DFT results

Formula, Method, Shear modulus [GPa], Young's modulus [GPa], Poisson ratio, Density [g/cm³], Hydrostatic bulk modulus [GPa], Universal anisotropy index, measured
perite (BiPbO2Cl), r²SCAN, 23.7, 61.7, 0.30, 8.13, 48.4, 1.6, "density = 8.16 g/cm³ (perite); BiPbO2Cl (tetragonal Sillen X, I4/mmm): bulk modulus = 56 GPa (powder, 300 K, high-pressure synchrotron XRD)"